Simulation summary

At the WC level, SnS₂ (tin disulfide) in I-42d ((001) in-plane biaxial strain of -1.2%) shows an E(ε) − E(0) of 0.126 meV atom⁻¹ and a direction-averaged in-plane stress σip (positive for tension) of -0.058 GPa.
Experimentally, unstrained Ga2O3 (C2/m) has a volume of 10.44 Å³/atom (273 K, diffraction). At the DFT (LDA) level, α-gallium oxide (uniaxial strain ∥ [1-100]: -1.5%) shows an atomic volume of 10 A^3/atom.
At the GLLB-SC level, CdHgS2 in Cm (+0.5% uniaxial strain along [100]) shows a hole effective mass mh* harmonically averaged over directions of 0.259 mₑ.
According to DFT-PBE, MnFe₂Ni₂ in P4/mmm (uniaxial strain ∥ [001]: -2.25%) (remark: doubtful) has an average lateral strain of 1.819 %.
According to AM05, MoRuPt₄Si₆ in Pm (under +3.38% shear between [010] and [001]) has a calculated bandgap of 0.0 eV.
According to DFT-PBEsol, CdZnHg₂Te₄ in P-42m (uniaxial strain ∥ [001]: +2%) has an atomic volume of 33 A^3/atom.
At the DFT (r2SCAN) level, SrCdO₂ in R-3m (in the SrCaO₂ lattice) shows a calculated minimum direct band gap of 2.862 eV.
According to DFT (r2SCAN), Ni₂Cu₃ in C2/m ((001) in-plane biaxial strain of -4.5%) has a calculated bandgap of 0.0 eV.
At the PBE+D4 level, In₄P₂AsSb in P-4m2 (remark: without LO-TO splitting) shows a highest phonon wavenumber at q = 0 (without LO–TO splitting) of 305 cm^-1.
According to DFT-PBE, PbGeTi₂O₆ in I4mm ((001) in-plane biaxial strain of -3%) has a lattice constant a of 5.195 Å, a c-axis length of 10.23 Å, a volumetric mass density of 5.673 g/cm³, an average nearest-neighbor distance of 1.942 Å, a minimum distance from Ti to its nearest neighbors of 1.726 Å and a maximum distance from Ti to its first-shell neighbors of 1.726 Å.
Measurements on unstrained HfO2 (phase not stated) find a smallest direct gap of 5.9 eV. At the WC level, HfO2 in Pca21 (+2% uniaxial strain along [100]) shows a calculated minimum direct band gap of 4.424 eV.
At the SevenNet-0 (machine-learned potential) level, Ru₂NiAgAl₄ in R-3m shows a ΔHf of -0.5 eV atom⁻¹.
According to DFT (LDA), CsMgBi in P4/nmm has a wavenumber of the lowest-lying optical phonon at the Brillouin zone centre (negative if imaginary) of 46.00 cm^-1.
According to GFN1-xTB (tight binding), W₂Mo₂S₇Se in Pm (remark: doubtful: it relaxed to a cell whose proportions differ from the given one's by over 8%) has a CBM effective mass of 0.79 mₑ.
At the DFT-PBE level, Nb2AsP in Imm2 (-1% biaxial strain in the (001) plane) shows an atomic volume of 17 A^3/atom.
According to DFT-PBE, Al3P2As in P3m1 (+1.6% biaxial strain in the (0001) plane) has a strain component in the direction normal to (0001) of -0.780 %.